Computed values

| Crystal | Space group | System | lab value | Method | Remark | Result |
|---|---|---|---|---|---|---|
| MoW2Se9 | Cmmm | - | - | PET-MAD-S 1.6 (machine-learned potential) | - | bulk modulus 65 GPa |
| OsCa2H6 | Fm-3m | +2% equibiaxial strain in (110), other strain components zero | - | DFT (PBEsol) | - | energy relative to the unstrained cell 2.667 meV/atom; mean in-plane stress, positive in tension 2.852 GPa |
| GaInSe2 | I222 | +1% uniaxial strain parallel to [010] | - | MACE-MPA-0 (machine-learned potential) | - | volume 26.9 Å³ per atom |
| CdIn2SnO6 | P-6m2 | - | - | rev-vdW-DF2 | - | density of states within about 0.2 eV of the Fermi level 0.094 states/eV per atom |
| WAlN2 | P6_3/mmc | - | - | SevenNet-l3i5 (machine-learned potential) | - | formation energy -0.62 eV per atom |
| Sn2CuAg2Ni3 | Pmm2 | (001) in-plane biaxial strain of +3% | - | MACE-MPA-0 (machine-learned potential) | doubtful: it relaxed to a cell whose proportions differ from the given one's by over 8% | energy relative to the unstrained cell 1.592 meV/atom; mean in-plane stress, positive in tension 0.506 GPa |
| cubic ReK2Br6 | - | (111) in-plane biaxial strain of -2% | - | HSE06@PBE | not the ground state | largest spin moment on one atom 2.205 μB |
| Mg5ZnO6 | C2/m | +1.2% biaxial strain in the (001) plane | - | PBE+D3 | - | theoretical band gap 3.58 eV |
| Nb5MoCN5 | P3m1 | at 8 GPa | - | SevenNet-l3i5 (machine-learned potential) | - | volume 10.7 Å³ per atom |
| SnSiO4 | I4_1md | +2.4% equibiaxial strain in (001), other strain components zero | - | r2SCAN+rVV10 | - | electron effective mass 0.28 electron masses |
| VHf2 | P-3m1 | (0001) in-plane biaxial strain of +1% | - | DFT (PBE) | - | strain normal to the (0001) plane -0.865 % |
| GeHf2O6 | C222 | - | - | DFT (PBEsol) | doubtful | theoretical smallest direct gap 4.494 eV |
| CdZnSSe | P3m1 | at 2 GPa | - | DFT (LDA) | without LO-TO splitting | highest zone-center phonon 358 cm⁻¹ |
| L21 MnCo2Ti | - | - | - | optB88-vdW | - | elastic Debye temperature 457.2 K |
| wurtzite InN | - | - | volume 15.39 Å³/atom (diffraction) | DFT (PBEsol) | - | volume 15.5 Å³ per atom |
| TaS2 | - | sheet | - | DFT (LDA) | - | lowest optical phonon at the zone centre (negative if imaginary) 227.6 cm⁻¹ |
| PbZr3Hf2 | P-6m2 | - | - | PET-OMat-S (machine-learned potential) | without LO-TO splitting | highest zone-center phonon 171 cm⁻¹ |
| Lu2Y2La2O9 | P3m1 | - | - | DFT (LDA) | doubtful | electron effective mass 1.81 electron masses |
| NbSiAs | P4/nmm | - | volume 16.04 Å³/atom (diffraction) | DFT (PBEsol) | - | volume 15.9 Å³ per atom |
| Ni5Co3Si3Ge | Pm | - | - | GFN1-xTB (tight binding) | without LO-TO splitting | highest zone-center phonon 375 cm⁻¹ |
| Co3PtSi4 | Amm2 | - | - | DFT (r2SCAN) | - | theoretical band gap 0.00 eV |
| Pt | Fm-3m | - | volume 15.09 Å³/atom (diffraction) | DFT (PBE) | - | volume 15.6 Å³ per atom |
| GeSi5C6 | Cm | - | - | PET-OMAD-S+D3(BJ) (machine-learned potential) | - | formation energy -0.20 eV per atom |
| WSSe | P-6m2 | -2.4% biaxial strain in the (0001) plane, other dimensions held | - | GFN1-xTB (tight binding) | - | energy relative to the unstrained cell 15.24 meV/atom; mean in-plane stress, positive in tension -5.982 GPa |